Calculated properties

* ordered In0.4Ga0.6As0.2Sb0.8 (#44): HSE06 hybrid DFT calculated band gap 0.28 eV
* Ga2SSe2 (#8): HSE06 hybrid DFT calculated band gap 1.61 eV
* Al2Ni3Zn (#123): r2SCAN meta-GGA calculated band gap 0.00 eV
* FeNNi2Zn (#123): PBEsol+DMFT calculated band gap 0.00 eV
* PdPtS8Sn2 (#2): HSE06+D3(BJ) calculated band gap 1.05 eV
* BPSi2 (#122), at 8 gigapascals: HSE06 hybrid DFT calculated band gap 0.91 eV
* OSSr2 (#166), using the Ba2OS cell parameters: HSE06 hybrid DFT calculated band gap 3.35 eV
* ordered Mo0.5W1.5IrNi (#42): r2SCAN meta-GGA calculated band gap 0.00 eV
* CsHO (#36): evGW0@r²SCAN calculated band gap 6.50 eV
* O7S5Sc8 (#5): BEEF-vdW calculated band gap 1.72 eV
* WZ indium arsenide, under biaxial strain of -1.5% in the (0001) plane: HSE06 hybrid DFT calculated band gap 0.49 eV; vs measured: InAs (wurtzite, P63mc): band gap 0.48 eV (nanostructure, 10 K, polarized photocurrent spectroscopy)
* PSbSiZn (#9), under biaxial strain of -0.75% in the (001) plane: HSE06 hybrid DFT calculated band gap 1.52 eV
* AgCl7Cs2 (#139), uniaxially strained by +2.4% along [001], zero transverse strain: DD-RSH-CAM calculated band gap 2.61 eV
* CdMgPd3Si (#160), +0.8% [1-100] uniaxial strain: DFT-LDA calculated band gap 0.00 eV
* As4BeGe2Mg (#82), using the MgBeSi2As4 cell parameters: HSE06 hybrid DFT calculated band gap 1.38 eV
* I3LiV (#194): HSE06 hybrid DFT (remark: not the ground state) calculated band gap 2.53 eV
* alpha-Zn2V2O7 (C2/c), +2.25% shear strain between [010] and [100]: HSE06 hybrid DFT calculated band gap 4.03 eV
* MnMoTa8 (#2), at 10 gigapascals: optB88-vdW calculated band gap 0.00 eV
* spinel ZnGa2O4 (Fd-3m): PBE0 calculated band gap 5.05 eV
* ordered BeCd0.5Zn1.5Te3 (#156), [1-100]–[11-20] shear strain: +4.5%: DD-PBE0+SOC calculated band gap 1.77 eV
* Hf2NbSn (#123): HSE06 hybrid DFT calculated band gap 0.00 eV
* BCo3Ti (#221): HSE06 hybrid DFT calculated band gap 0.00 eV
* MgSnTe4Zn2 (#82): HSE12+SOC calculated band gap 1.31 eV
* CaSb2Sr2 (#164): DFT (PBEsol) calculated band gap 0.35 eV
* 1T-platinum disulfide, [1-100]–[0001] shear strain: +0.75%: PBEsol0 calculated band gap 1.91 eV; vs measured: unstrained PtS2 (P-3m1): band gap 0.95 eV
* NiO2Zn (#47): N12 calculated band gap 0.84 eV
* KTlGeCl6 (F-43m), on the lattice of CsKGeCl6: LDA+SOC calculated band gap 1.66 eV
* AuCuMnPt (#47), using the MnIrPtAu cell parameters: HSEsol calculated band gap 0.00 eV
* distrontium cuprate (#71): MS1 calculated band gap 0.00 eV; vs measured: optical gap 1.5 eV (roughly, the absorption edge, at an unstated temperature)
* ordered Ba0.25Sr0.75AgIn (#6): DFT (PBEsol) calculated band gap 0.00 eV
* AlAs3GaIn (#8): DFT (PBEsol) calculated band gap 0.51 eV
* ordered ZnS0.6Se0.2Te0.2 (#160), under biaxial strain of +1.5% in the (10-10) plane: HSE06 hybrid DFT calculated band gap 0.96 eV